First-principles data

- tetragonal Be3 Ni2 Si1 V1 [P4/nmm, no. 129]: r²SCAN+rVV10 atomic volume 9.9 Å3/atom
- cubic F6 Tl2 Zr1 [Fm-3m, no. 225]: r²SCAN+rVV10 atomic volume 17.8 Å3/atom
- orthorhombic Ag2 Li2 Na2 S3 [Cmcm, no. 63]: DFT-PBE atomic volume 20.8 Å3/atom
- hexagonal B1 Nb2 Rh6 [P6$_{3}$mc, no. 186]: DFT-r2SCAN atomic volume 13.8 Å3/atom
- trigonal Cr2 Se6 V3 [P312, no. 149]: DFT-r2SCAN atomic volume 19.1 Å3/atom
- monoclinic F5 Mn1 Na1 [P2$_{1}$, no. 4]: r²SCAN+U atomic volume 13.0 Å3/atom
- trigonal F2 Hg1 Sc4 [P-3m1, no. 164]: DFT-r2SCAN atomic volume 19.6 Å3/atom
- hexagonal CrN (chromium(III) nitride) [P6$_{3}$/mmc, no. 194]: DFT-PBE atomic volume 8.1 Å3/atom [expt.: CrN (Fm-3m): volume 8.92 Å³/atom (diffraction)]
- tetragonal Cr1 Na2 O4 Rb1 [I-42m, no. 121]: r²SCAN+U atomic volume 15.5 Å3/atom
- Fe2AlGe [Fm-3m]: DFT-r2SCAN atomic volume 11.7 Å3/atom
- tetragonal As1 Na1 Ti1 [P4/nmm, no. 129]: DFT-r2SCAN atomic volume 21.0 Å3/atom
- tetragonal Ag1 Ba2 O6 W1 [I4/mmm, no. 139]: DFT-r2SCAN atomic volume 14.6 Å3/atom
- hexagonal Ba1 Cu1 Sb1 [P6$_{3}$/mmc, no. 194]: DFT-r2SCAN atomic volume 29.2 Å3/atom
- TlLuS2 [P-3m1]: DFT-HSE06 atomic volume 25.7 Å3/atom
- monoclinic As1 Co10 O16 [P2/m, no. 10]: r²SCAN+U atomic volume 9.8 Å3/atom
- hexagonal Be3 Mn2 Pt1 [P6$_{3}$/mmc, no. 194]: DFT-r2SCAN atomic volume 11.4 Å3/atom